BaLaSi2Zn2 in P-3m1, biaxially strained by +2% in the (0001) plane by r2SCAN → lowest zone-center optical phonon frequency (negative if imaginary) 71.86 cm⁻¹
CoMoRu4 in R3, biaxially strained by +1.6% in the (0001) plane by vdW-DF2 → density of states N(E) averaged over approximately EF ± 0.2 eV 1.227 states/eV per atom
CdAl2SeTe3 in P1 by r2SCAN → enthalpy of formation -0.67 eV atom⁻¹
CaLu2Ru in P4/mmm by HSE06 → V/N 27.0 Å3/atom
IrNb in P2/m by PBEsol → V/N 15.6 Å3/atom; vs experimental value: IrNb (P4/mmm): volume 15.65 Å³/atom (diffraction)
CuHg2ScSe4 in I-4, at the lattice parameters of CuHg2AlSe4 by r2SCAN (remark: without LO-TO splitting) → highest Γ-point phonon frequency 297 cm⁻¹
AuLuSSe in R-3m by PBEsol → compression modulus 73 GPa
AlIn5Sb6 in P3m1 by PET-OMAD-S (machine-learned potential) → Tr(κL)/3 at 300 K 6.338 W m-1 K-1, κph(300 K) perpendicular to the c axis 6.737 W m-1 K-1, lattice contribution to the c-axis thermal conductivity at 300 K 5.541 W m-1 K-1, mean κ_lat of the monoisotopic crystal at T = 300 K 6.368 W m-1 K-1
ordered Hg0.125Zn0.875S0.5Se0.5 in P3m1 by r2SCAN → CBM effective mass 0.15 m₀
LiRhSe2 in R-3m by LDA (remark: without LO-TO splitting) → highest Γ-point phonon frequency 242 cm⁻¹
AlAsO4 in P2/c by PBEsol (remark: without LO-TO splitting) → highest Γ-point phonon frequency 809 cm⁻¹
VIr2Zn in P4/mmm, +2% biaxial strain in the (001) plane, other dimensions held by r2SCAN → nearest-neighbor distance averaged over all atoms 2.640 Å, shortest Ir–neighbor distance in the first coordination shell 2.618 Å, first-shell Ir bond distance (max.) 2.882 Å
F6InNi in R-3, +1.5% strain applied along the [0001] axis by N12 → density of states N(E) averaged over approximately EF ± 0.2 eV 0.521 states/eV per atom, degree of spin polarisation around EF 100 %, max. atomic spin moment ms 0.791 μB
ordered Mg0.5Cd0.5S0.75Se0.25 in P3m1 by HLE17 → orientationally averaged effective hole mass (harmonic average) 0.631 m₀
Y2C electride in R-3m by r2SCAN → cell length a 3.620 Å, c 18.36 Å, ρ_calc 4.538 g/cm3, nearest-neighbor distance averaged over all atoms 2.487 Å, shortest Y–X distance (X any atom) 2.487 Å; vs experimental value: a = 3.617, c = 17.96 Å (anti-CdCl2 type)
Al2LaPt3 in P6/mmm by r2SCAN → V/N 18.1 Å3/atom
RbSnBr3 in R-3c by LDA → V/N 34.6 Å3/atom
AgBaIrNi in R3m by r2SCAN → V/N 22.5 Å3/atom
BrCl5CsSnTl in Imm2 by r2SCANh → V/N 30.7 Å3/atom
CNTi2Zr2 in Cmmm by PBEsol → V/N 14.2 Å3/atom
CdSi2SrZn2 in P-3m1 by LDA → density of states N(E) averaged over approximately EF ± 0.2 eV 0.234 states/eV per atom
Au3CaCu2 in P6/mmm by PET-OMAD-S (machine-learned potential) → enthalpy of formation -0.33 eV atom⁻¹
HfPtSi in P6_3mc by PBEsol → calculated Eg 0.00 eV
Cu3P2 in P-4m2 by r2SCAN → c-axis resistivity scaling figure of merit (ρ0λ) 15.03 10⁻¹⁶ Ω m²
BaCl2 in P-62m by r2SCAN → direction-averaged optical dielectric constant 3.081, long-wavelength refractive index n∞ averaged over polarisation directions 1.755, birefringence (ne − no) -0.021; vs experimental value: BaCl2 (α, Pnma): refractive index 1.736
ordered Sn0.75Ge0.25Se2 in C2 by PBEsol → average distance from Ge to its 4 nearest neighbors 2.372 Å, average distance from Sn to its 4 nearest neighbors 2.552 Å
BaN2 in C2/c, at the lattice parameters of RaN2 by PET-MAD-S 1.6 (machine-learned potential) → lowest zone-center optical phonon frequency (negative if imaginary) 56.75 cm⁻¹
AuPd2 in Fm-3m by HSE06 → V/N 19.3 Å3/atom
K2O4RbRe in I-4, biaxially strained by +0.8% in the (001) plane by r2SCAN (remark: without LO-TO splitting) → highest Γ-point phonon frequency 858 cm⁻¹
LiTi3 in P4/mmm by rMS-RPBEl → enthalpy of formation 0.17 eV atom⁻¹
BInPSb in Pmm2 by LDA → density of states N(E) averaged over approximately EF ± 0.2 eV 0.255 states/eV per atom
Cd2CuTi6 in Fmmm, +1.5% strain applied along the [010] axis by HSE06 → calculated Eg 0.00 eV